{"compound": "BeCd4SSe4", "space_group": "Imm2", "method": "DFT-r2SCAN", "volume [Å³ per atom]": 25.5}
{"compound": "Cs2SCl4IBr", "space_group": "I4mm", "method": "SOGGA", "remark": "doubtful: it includes the strain energy of another functional's geometry", "formation energy [eV per atom]": -1.05}
{"compound": "ZnPbMgSe3", "space_group": "P3m1", "system": "on the lattice of MgHgZnSe3", "method": "SCAN", "calculated smallest direct gap [eV]": 1.398}
{"compound": "cubic double perovskite NbAlSr2O6", "method": "SOGGA", "remark": "without LO-TO splitting", "highest zone-center phonon [cm⁻¹]": 842}
{"compound": "CuRu4Ti3", "space_group": "Pmmm", "method": "vdW-DF3-opt1", "density of states within about 0.2 eV of the Fermi level [states/eV per atom]": 0.676}
{"compound": "VLiMgO4", "space_group": "Cmcm", "system": "at 2.5 GPa", "method": "M08-HX", "calculated band gap [eV]": 8.71, "experiment": "VLiMgO4 (Cmcm) at ambient pressure: band gap 3.43 eV (powder, UV-Vis diffuse reflectance)"}
{"compound": "TaNaO3", "space_group": "R-3", "method": "DFT-PBEsol", "calculated band gap [eV]": 4.71, "experiment": "TaNaO3 (perovskite, Pnma): band gap 4.0 eV (powder, diffuse reflectance)"}
{"compound": "CaNi4AsP2", "space_group": "P4/mmm", "method": "r2SCAN+rVV10", "density of states within about 0.2 eV of the Fermi level [states/eV per atom]": 0.588}
{"compound": "wurtsalt ZrZnN2", "method": "DFT-r2SCAN", "volume [Å³ per atom]": 12.3}
{"compound": "ordered CuTa0.75Nb0.25O3", "space_group": "C2", "method": "r2SCAN+D3(BJ)", "volume [Å³ per atom]": 13.4}
{"compound": "Na2TeI6", "space_group": "P-31m", "method": "HSE06+D3", "density [g/cm³]": 4.179, "mean distance to the nearest neighbour [Å]": 2.999, "lattice constant a [Å]": 7.720, "lattice constant c [Å]": 7.199, "mean distance from the Na site to its 6 nearest neighbours [Å]": 3.192}
{"compound": "Cu3Sn", "space_group": "P63/mmc", "method": "DFT-HSE06", "volume [Å³ per atom]": 14.4, "experiment": "Cu3Sn (Cmcm): volume 14.29 Å³/atom (293 K, diffraction)"}